Computed values

Q: What does PET-OMAD-S (machine-learned potential) give for a neutral vacant Ti site (next to 10 Al and 2 Ti) in orthorhombic intermetallic Ti4PtAl7 in Pmmm, no. 47 (24-atom host supercell, chemical potentials taken from the elemental phases)?
A: The formation energy is 2.15 eV.

Q: What does PBE give for a substitutional Ga impurity at the Sn site (3-fold site) in rhombohedral tin arsenide (Sn4As3) in R-3m, no. 166 (1-in-16 replacement)?
A: The lattice constant a is 4.120 Å, the lattice constant c is 36.66 Å, the mean distance from the doped site to its 3 nearest neighbours is 2.660 Å and the change in volume per atom is -1.772 %.

Task: estimate the PBEsol result for a substitutional Sb impurity at the Te site (next to 3 Cd and 1 Mg) in trigonal ordered Cd0.5Mg0.5Te in P3m1, no. 156 ((0001)-oriented, in-plane biaxial strain of +1.6%, 1 of 18 sites doped).
Answer: lattice constant a 4.649 Å, lattice constant c 7.364 Å, mean distance from the doped site to its 4 nearest neighbours 2.776 Å and change in volume per atom 0.034 %

Task: estimate the PBEsol result for the sphalerite ZnTe(1 1 0) surface (slab thickness = 15.0 Å).
Answer: electron affinity 3.53 eV
Measurements on ZnTe (zincblende, F-43m) find an electron affinity of 3.53 eV.

Q: What does PBE give for the hexagonal BaCl2(10-10) surface (slab thickness = 13.9 Å)?
A: The ionization potential is 6.85 eV.

Q: What does PBE give for the (110) surface of Ru2GaAl in P4/mmm (8.4 Å film) (remark: doubtful: it includes the strain energy of another functional's geometry)?
A: The surface energy is 2.00 J/m².

Q: What does SevenNet-0 (machine-learned potential) give for orthorhombic lanthanum aluminum oxide (LaAlO3) in Imma, no. 74?
A: The formation energy is -3.34 eV per atom.
Experiment gives La2Al2O6 (R-3c) a formation enthalpy of -3588 kJ/mol (298 K).

Task: estimate the PBEsol result for a neutral vacant vanadium site in rock-salt VC in Fm-3m, no. 225 (32-atom supercell).
Answer: mean outward shift of the defect site's first shell of neighbours -0.011 Å and largest shift of a host atom 0.049 Å

Q: What does optB86b-vdW give for a (0 0 1) slab of orthorhombic iron sulfide (FeS) in Pnma, no. 62 (slab thickness = 11.1 Å) (remark: doubtful)?
A: The density of states within about 0.2 eV of the Fermi level is 0.795 states/eV per atom.

Task: estimate the PBE result for the (100) surface of HfO2 in Pca21 (10.4 Å film).
Answer: electron affinity 3.04 eV
Measurements on HfO2 (phase not stated) find an electron affinity of 2.5 eV.

Q: What does PBE give for the orthorhombic HgGeSe2(1 0 0) surface in Pmn21, no. 31 (slab thickness = 7.8 Å)?
A: The ionization potential is 5.44 eV.

Task: estimate the HSE06@PBE result for the diamond cubic Si(1 1 1) surface (hydrogen-terminated film, 9.4 Å thick).
Answer: ionization potential 5.16 eV

Q: What does PBEsol give for the orthorhombic intermetallic PtSn4(0 0 1) surface in Ccce, no. 68 (slab thickness = 6.4 Å)?
A: The work function is 4.12 eV.
As measured, PtSn4 (orthorhombic PtSn4, Ccce) has a work function of 4.7 eV (film, (010) face, photoemission secondary electron cut-off).

Q: What does PBEsol give for a (1 0 0) slab of orthorhombic manganese arsenide (MnAs) in Pnma, no. 62 (slab thickness = 8.1 Å)?
A: The work function is 4.88 eV.

Q: What does MACE-MPA-0 (machine-learned potential) give for the trigonal intermetallic CuAgInSn(11-20) surface in P3m1, no. 156 (slab thickness = 6.4 Å)?
A: The surface energy is 0.54 J/m².

Q: What does MACE-MPA-0 (machine-learned potential) give for a neutral Li interstitial defect in rock-salt NaCl in Fm-3m, no. 225 (supercell of 32 atoms, under sodium-rich conditions)?
A: The formation energy is -0.21 eV.

Task: estimate the PBE result for orthorhombic TiHfZrNbO8 in Pmmm, no. 47 (remark: doubtful: the run may have ended in a false, metastable or unconverged electronic or spin state).
Answer: largest spin moment on one atom 0.000 μB

Q: What does LDA give for monoclinic ordered InSe0.5S0.5 in C2/m, no. 12?
A: The calculated smallest direct gap is 0.655 eV.

Q: What does PBE give for the rhombohedral ordered Si0.5Ge0.5(10-10) surface in R-3m, no. 166 (hydrogen-terminated film, 4.6 Å thick)?
A: The electron affinity is 3.10 eV.

Task: estimate the PBEsol result for the (001) surface of ramsdellite MnO2 in Pnma (4.6 Å film) (remark: not the ground state).
Answer: mean distance to the nearest neighbour 1.815 Å, distance between the film's outermost nuclei 4.269 Å and shortest distance between two atoms 1.769 Å

Q: What does PET-OMAD-S (machine-learned potential) give for CdMg3S3Se in R3m?
A: The shear modulus (Hill average) is 15.38 GPa, the Young's modulus (Hill average) is 42.14 GPa, the elastic constant C11 is 79.22 GPa, the elastic constant C12 is 43.70 GPa, the elastic constant C13 is 38.76 GPa and the elastic constant C33 is 84.40 GPa.

Task: estimate the PBE result for hexagonal hafnium tungsten nitride (HfWN2) in P-6m2, no. 187 (remark: without LO-TO splitting).
Answer: highest zone-center phonon frequency 566 cm⁻¹

Task: estimate the r²SCAN result for a (0 0 1) slab of tetragonal titanium niobium nitride (TiNbN2) in I41/amd, no. 141 (slab thickness = 4.3 Å).
Answer: density of states within about 0.2 eV of the Fermi level 0.609 states/eV per atom

Task: estimate the LDA result for a film, in (100) orientation, of GeTe (around 12 angstroms thick, outermost germanium swapped out for cadmium).
Answer: density of states within about 0.2 eV of the Fermi level 0.343 states/eV per atom

Q: What does PET-OMAD-S (machine-learned potential) give for the (10-10) surface of HfNbAlC in P-3m1 (8.3 Å film)?
A: The surface energy is 2.53 J/m².

Task: estimate the PBE+D3(BJ) result for a neutral vacant Cd site (site 1 of 2) in trigonal cadmium zinc selenide (CdZn2Se3) in P3m1, no. 156 (48-atom supercell).
Answer: largest spin moment on one atom 0.001 μB

Task: estimate the LDA result for a neutral Mo vacancy (site 1 of 4) in Mo4S5Te3 in P3m1 (36-atom cell, from the pure elements) (remark: doubtful: it includes the strain energy of another functional's geometry).
Answer: formation energy 4.13 eV

Q: What does PBE+D3(BJ) give for a sheet of HfTaSe2Te2 in Pm (2 layers)?
A: The calculated band gap is 0.00 eV.

Task: estimate the LDA result for neutral antisite Al on the As sublattice (site 3 of 6) in trigonal indium gallium aluminum arsenide (InGa4AlAs6) in P3m1, no. 156 (36-atom host supercell, chemical potentials taken from the elemental phases) (remark: doubtful: it includes the strain energy of another functional's geometry).
Answer: formation energy 2.21 eV

Q: What does PBE give for a neutral vacant Se site in rhombohedral manganese selenide (MnSe) in R-3m, no. 166 (28-atom supercell)?
A: The net spin moment of the cell is 0.000 μB and the largest spin moment on one atom is 4.178 μB.

Q: What does HSE06@PBE give for the trigonal ZnSiN2(11-20) surface in P3m1, no. 156 (slab thickness = 7.6 Å)?
A: The electron affinity is 3.67 eV.

Q: What does WC give for the L12 Ni3Fe(1 1 1) surface (slab thickness = 10.2 Å) (remark: doubtful: it includes the strain energy of another functional's geometry)?
A: The surface energy is 2.35 J/m².